First-principles data

* tetragonal WNi6Pd (P4/mmm): DFT-r2SCAN volume 12 A^3/atom
* high-pressure CsB5O8: DFT-r2SCAN volume 11 A^3/atom [measured: CsB5O8 (Pbca): volume = 14.02 Å³/atom (diffraction)]
* BiGaAl2Se6 (C2/c): r2SCAN+rVV10 volume 28 A^3/atom
* Ca12MgCu6 (Im-3): DFT-r2SCAN volume 30 A^3/atom
* rhombohedral CoPd12Cu6 (R-3): DFT-r2SCAN volume 14 A^3/atom
* rhombohedral LaPtAl4Ge2 (R-3m): DFT-r2SCAN volume 20 A^3/atom
* orthorhombic Ta5Nb6Au (Immm): DFT-r2SCAN volume 18 A^3/atom
* Sr6Ca12Mg (R-3): DFT-r2SCAN volume 47 A^3/atom
* triclinic C24H18N10O10 (P-1): r2SCAN+rVV10 volume 10 A^3/atom
* tetragonal TiVAl6 (P4/mmm): DFT-r2SCAN volume 15 A^3/atom
* monoclinic NaGaBr3 (P21/m): r2SCAN+rVV10 volume 30 A^3/atom
* cubic Zr7In (Fm-3m): DFT-r2SCAN volume 23 A^3/atom
* hexagonal Y2Ni7Al12 (P-6): DFT-r2SCAN volume 15 A^3/atom
* orthorhombic Ba4AgBi8 (Pmm2): r2SCAN+rVV10 volume 35 A^3/atom
* hexagonal MgPd2Al3 (P6/mmm): DFT-r2SCAN volume 17 A^3/atom
* trigonal Sr4Ta2O9 (P-3c1): DFT-r2SCAN volume 15 A^3/atom
* Cu5AgAl2 (Pbam): DFT-r2SCAN volume 13 A^3/atom
* tetragonal La6PdCu (I4/mmm): DFT-r2SCAN volume 31 A^3/atom
* monoclinic La3Au3Zn8 (C2/m): DFT-r2SCAN volume 20 A^3/atom
* trigonal Ti2Se3 (P-31c): DFT-r2SCAN volume 21 A^3/atom
* triclinic C28H22N2Nd2O18 (P-1): r2SCAN+rVV10 volume 10 A^3/atom
* tetragonal EuPdSi3 (I4mm): DFT-r2SCAN volume 18 A^3/atom
* cubic Pd3Sn2S2 (I213): DFT-r2SCAN volume 20 A^3/atom
* monoclinic Y3Te2Se (C2/m): r2SCAN+rVV10 volume 27 A^3/atom